DFT results

Formula  Symmetry  System  Functional  Remark  Result  measured
CsZn4BiAs2  P4/mmm, no. 123  -  revTPSS  -  density of states within about 0.2 eV of the Fermi level 0.115 states/eV per atom  -
CdTiSO6  P312, no. 149  -  DFT (r2SCAN)  -  mean electron effective mass 0.61 electron masses  -
Ti4C2GeAl  P-6m2, no. 187  -  SCAN  -  density of states within about 0.2 eV of the Fermi level 0.372 states/eV per atom  -
BaSr2Pb3S6  C2/m, no. 12  fixed BaCa2Pb3S6 cell  RS-DDH  -  theoretical smallest direct gap 2.565 eV  -
AgInTe2  C2/m  -  optB88-vdW  -  density of states within about 0.4 eV of the Fermi level 0.499 states/eV per atom  -
Co4GaAl2Sn  Pmmm, no. 47  -  PBEsol+DMFT  -  largest lasting moment of a d shell in the paramagnet 0.341 μB; largest instantaneous moment of a d shell 1.367 μB; mass enhancement of the quasiparticles 1.631  -
Cs2RbBi3Te2SSe3  P1, no. 1  -  DFT (PBEsol)  -  theoretical band gap 0.98 eV  -
yttrium niobate  P2/c, no. 13  -  DFT-LDA  -  mean electron effective mass 1.81 electron masses  -
Zn3InAlS6  R3m, no. 160  -  optB88-vdW+U  -  theoretical smallest direct gap 0.226 eV  -
V3S2  I4/mmm  -  vdW-DF2  -  volume 16.4 Å³ per atom  -
NiAs-type scandium monotelluride  -  -  PET-OMAD-S (machine-learned potential)  -  bulk modulus 63 GPa  -
AtCl3  Cmc2_1, no. 36  sheared by +3.6% between the [100] and [001] axes  PET-MAD-S 1.6+D3(BJ) (machine-learned potential)  doubtful: it relaxed to a cell whose proportions differ from the given one's by over 8%; without LO-TO splitting  highest zone-center phonon frequency 304 cm⁻¹  -
In3Ga2P4Sb  R3m  +1.6% biaxial strain in the (0001) plane  DFT (r2SCAN)  -  volume 25.8 Å³ per atom  -
KNa2As  Fm-3m, no. 225  -  TASK  -  hole mass (harmonic mean over directions) 0.551 m_e  -
chalcopyrite zinc silicon phosphide  -  -  MN15  -  theoretical band gap 3.22 eV  band gap = 2.05 eV (chalcopyrite, single crystal, 298 K, approximate value)
HfSn2S4Se2  Cm, no. 8  +2.4% (001) biaxial strain, out-of-plane dimension fixed  PBEsol0  -  theoretical band gap 1.79 eV  -
chalcopyrite copper gallium selenide  -  +0.5% biaxial strain parallel to (100)  hybrid DFT (HSE06)  -  volume 22.3 Å³ per atom  unstrained CuGaSe2 (I-42d): volume = 21.76 Å³/atom (293 K, diffraction)
Si5C3  Amm2, no. 38  at a pressure of 16 GPa  DFT (r2SCAN)  -  theoretical band gap 0.00 eV  -
In6As5N  P31m, no. 157  -0.5% biaxial strain parallel to (10-10)  DFT (PBEsol)  -  lowest optical phonon at the zone centre (negative if imaginary) 40.94 cm⁻¹  -
LiCu2SbS4  I-42m, no. 121  -  hybrid DFT (HSE06)  -  theoretical band gap 1.28 eV  -
In3AlN3Sb  Cm, no. 8  -  DFT (PBEsol)  -  density of states within about 0.2 eV of the Fermi level 0.050 states/eV per atom  -
Ba2PtZn  Amm2  -  DFT (PBEsol)  -  density of states within about 0.2 eV of the Fermi level 0.744 states/eV per atom; mean Fermi velocity 3.601 10⁵ m/s; shear modulus (Hill average) 12.04 GPa; Young's modulus (Hill average) 30.94 GPa; Drude plasma energy (mean over directions) 3.223 eV; resistivity times mean free path, ρλ (mean over directions) 21.09 10⁻¹⁶ Ω m²  -
ordered Zn0.25Cd0.75Te  Pmm2, no. 25  -  PET-MAD-S 1.6 (machine-learned potential)  -  bulk modulus 40 GPa  -
TaW2MoN4  Pmm2, no. 25  -  vdW-DF2  -  formation energy -0.33 eV per atom  -
NbW2Mo  F-43m, no. 216  -  BLYP  doubtful  density of states within about 0.2 eV of the Fermi level 0.468 states/eV per atom  -
VNbC  R3m  -  HISS+SOC  -  density of states within about 0.2 eV of the Fermi level 0.336 states/eV per atom; mean Fermi velocity 2.717 10⁵ m/s  -
Rb2TaCl6  Fm-3m  -  r2SCAN+SOC  doubtful: the average over energy may be far from the value at the Fermi level itself, and can even change the other way  density of states within about 0.2 eV of the Fermi level 0.933 states/eV per atom  -
CsRb2Ir3S6  Cm, no. 8  +1% biaxial strain parallel to (001)  hybrid DFT (HSE06)  -  theoretical smallest direct gap 2.473 eV; energy relative to the unstrained cell 2.592 meV/atom; mean in-plane stress, positive in tension 1.918 GPa  -
Ge7C  Amm2, no. 38  -0.8% biaxial strain parallel to (001)  hybrid DFT (HSE06)  -  density of states within about 0.2 eV of the Fermi level 0.047 states/eV per atom; energy relative to the unstrained cell 1.248 meV/atom; mean in-plane stress, positive in tension -1.294 GPa  -
Cd4SSe2Te  P-4m2, no. 115  at a pressure of 4 GPa  DFT (r2SCAN)  without LO-TO splitting  highest zone-center phonon frequency 281 cm⁻¹  -
MgBeGe2P4  I-4, no. 82  +1% biaxial strain parallel to (110)  DFT (PBEsol)  -  energy relative to the unstrained cell 1.923 meV/atom; mean in-plane stress, positive in tension 1.567 GPa  -
Ga3AlN2As2  Cm  -  DFT (PBEsol)  -  density of states within about 0.2 eV of the Fermi level 0.079 states/eV per atom  -